1. As$_2$SSe$_2$ (R$\bar{3}$m, rhombohedral), under biaxial strain of +1.5% in the (0001) plane: HSE06+D3(BJ) volume per atom 21.0 Å3/atom
2. Al3N2As (P3m1): OFR2 volume per atom 13.7 Å3/atom
3. Ga4CN2O (I-42m): LDA calculated minimum direct energy gap 1.690 eV
4. CaClI (C2/m, monoclinic), -3% uniaxial deformation along [001]: PBEsol+D3 volume per atom 31.6 Å3/atom
5. PtNiSi (F-43m): HSE06 calculated band gap 0.00 eV [experiment: PtNiSi (P-62m): band gap 0 eV (metallic, no gap)]
6. RbKLiTiOF$_5$ (Imm2, orthorhombic): GGA-PBEsol (remark: doubtful) effective mass of electrons 8.09 mₑ
7. KIn$_3$As$_2$Te$_2$ (P$\bar{4}$m2, tetragonal): optB86b-vdW (remark: doubtful: it includes the strain energy of another functional's geometry) heat of formation -0.35 eV/atom
8. VMo$_3$ (P4/mmm, tetragonal): MACE-MPA-0 (machine-learned potential) Hill-averaged shear modulus G$_H$ 97.24 GPa, Hill Young's modulus E$_H$ 262.5 GPa, second-order elastic constant C$_{11}$ 412.3 GPa, second-order elastic constant C$_{12}$ 275.8 GPa, second-order elastic constant C$_{13}$ 185.9 GPa, second-order elastic constant C$_{33}$ 504.3 GPa
9. AgInSn$_2$ (P4/mmm, tetragonal), +4.5% shear, axes [100] and [001]: HSE06 electronic density of states near the Fermi level (within about 0.2 eV) 0.329 states/eV per atom, mean Fermi velocity ⟨v$_F$⟩ 10.20 10⁵ m/s, shear stress component 0.463 GPa
10. Mn$_3$FeNi$_2$ (P4/mmm, tetragonal), under biaxial strain of -1.5% in the (110) plane: MEAM (force field) strain energy 5.103 meV/atom, half-trace of the in-plane stress tensor (compression negative) -4.739 GPa
11. NiCu$_7$ (Fm$\bar{3}$m, cubic): PET-OMat-S (machine-learned potential) volume per atom 11.6 Å3/atom
12. TiCuZn (P4mm), on the lattice of TiRhZn: HISS net magnetization 0.45 μB per atom